Q: What does DFT-HSE06 give for CdBeTe2 [I-42d] (temperature: 300)?
A: The c-axis κ_l at room temperature obtained by solving the BTE at the HSE06 level is 6.47 W/m-K and the relative increase in HSE06 κ_ph at room temperature with all elements monoisotopic is 2.66 %.

Q: What does r2SCAN, from the Fermi surface give for In4PS8 [F-43m]?
A: The ⟨ħω_p⟩ is 2.18 eV.

Task: estimate the DFT-r2SCAN result for FeSi-type RuSi [P213].
Answer: attenuation length at a wavelength of 30.4 nm from time-dependent DFT 22.8 nm, attenuation length at a wavelength of 58.4 nm from time-dependent DFT 7.7 nm, reflectance at a wavelength of 30.4 nm from time-dependent density functional theory 0.94 % and reflectance at a wavelength of 58.4 nm from time-dependent density functional theory 32.4 %

Q: What does DFT-r2SCAN give for MgZn2(AsO4)2 [P21/c]?
A: The E_form is -1.77 eV atom⁻¹.

Q: What does DFT-r2SCAN give for Y4C7 [P21/c]?
A: The Λ at κ_cum/κ_L = 0.5 (r2SCAN phonon BTE, 300 K) is 42.2 nm and the 4ph scattering rate Γ_4ph normalised by the total rate for heat-carrying modes at room temperature (BTE with r2SCAN force constants) is 6.2 %.

Q: What does DFT-HSE06 give for In2(CN2)3 [R-3c]?
A: The magnetization M is 0.00 μB per atom.

Task: estimate the r2SCAN with spin-orbit coupling result for Sb2Se2S [R-3m].
Answer: signed inversion gap at the r2SCAN level (positive if normal, negative if inverted) 0.08 eV

Q: What does DFT-r2SCAN give for Os8Ir [I4/mmm]?
A: The cell volume per atom is 14.7 Å^3/atom.

Q: What does perturbation theory (r2SCAN) give for CuCd2GaTe4 [I-4] (temperature: 300, bands: hse06, carriers: holes, doping: 19)?
A: The high-frequency dielectric constant ε_∞ used in the AMSET calculation is 9.4.

Task: estimate the DFT-r2SCAN result for KSi2O3N [P6322].
Answer: cell volume per atom 13.8 Å^3/atom

Task: estimate the r2SCAN, for the best-conducting or the mean polarisation result for Nb5Te2 [I4/mmm] (remark: above a zero of ε1 at 0.98 eV that is too damped to count).
Answer: lowest plasmon energy ħω_p (highest-conductivity or averaged polarization) 20.65 eV

Task: estimate the DFT-r2SCAN result for Mg5RhPb [P4/mmm].
Answer: E_form -0.25 eV atom⁻¹

Task: estimate the r2SCANh result for La(CN2)Cl [P21/m].
Answer: cell volume per atom 16.0 Å^3/atom
In experiments on La(CN2)Cl (P21/m), the volume is 15.92 Å³/atom (diffraction).

Task: estimate the DFT-r2SCAN result for Ca2UO5 [P21/c].
Answer: elastic shear modulus 36 GPa and E-modulus 97 GPa

Task: estimate the r2SCAN+rVV10 result for In2GeTe4 [I-4].
Answer: low-frequency dielectric constant 20.5

Task: estimate the DFT-r2SCAN result for a (110)-oriented surface of MnFe6Ge [Cmmm].
Answer: γ_surf 2.15 J m⁻²